{"compound": "mercury telluride (HgTe)", "space_group": "P3221", "experiment": "HgTe (F-43m): density = 8.17 g/cm³", "method": "optB86b-vdW", "ρ [g/cm^3]": 8.78, "energy above the convex hull of competing phases [meV/atom]": -75}
{"compound": "half-Heusler ErNiSb", "space_group": "F-43m", "experiment": "volume = 20.55 Å³/atom (diffraction)", "method": "r²SCAN+rVV10", "cell volume per atom [Å^3/atom]": 20.3}
{"compound": "CsLi2I3", "space_group": "Cmcm", "method": "r²SCAN+rVV10", "magnetization M [μB/atom]": 0.00}
{"compound": "tricalcium disilicate (Ca3Si2O7)", "space_group": "P21/c", "method": "HSE06", "calculated minimum vertical gap between the valence and conduction bands [eV]": 6.17}
{"compound": "Zr2MnGe2", "space_group": "P4/mbm", "system": "(111) facet", "method": "r²SCAN", "surface formation energy [J m⁻²]": 1.72}
{"compound": "iron (Fe)", "space_group": "Cm", "experiment": "Fe (Im-3m): cohesive energy = 4.2 eV per atom (sublimation energy); Fe (cubic): density = 7.86 g/cm³ (293 K)", "method": "r²SCAN", "ρ [g/cm^3]": 7.53, "energy above the convex hull of competing phases [meV/atom]": 103, "cohesive energy (E_coh) [eV per atom]": 4.56, "total DOS at the Fermi energy [per eV per atom]": 0.68}
{"compound": "TiFe3Co2N", "space_group": "P4/mmm", "method": "r²SCAN", "formation enthalpy [eV per atom]": -0.53}
{"compound": "Li4Mg2Mn2Sc3AlO12", "space_group": "C2", "method": "r²SCAN+U", "energy above the convex hull of competing phases [meV/atom]": 43}
{"compound": "Ca2Y8Th2C15", "space_group": "P2/m", "method": "PBEsol", "cell volume per atom [Å^3/atom]": 16.0}
{"compound": "BeWN2", "space_group": "P63mc", "method": "HSE06", "calculated minimum vertical gap between the valence and conduction bands [eV]": 2.05, "calculated band gap in the presence of spin-orbit coupling [eV]": 1.78}
{"compound": "Li3Zn2Be2Al3S10", "space_group": "P1", "method": "G0W0 from r²SCAN (with r²SCAN's spin-orbit coupling added)", "calculated smallest direct gap from G0W0 with spin-orbit coupling [eV]": 5.45, "calculated difference between the direct and fundamental band gaps (G0W0+SOC) [eV]": 0.00}
{"compound": "Hf3Ti3BBi2", "space_group": "P-62m", "method": "r²SCAN", "cell volume per atom [Å^3/atom]": 19.3}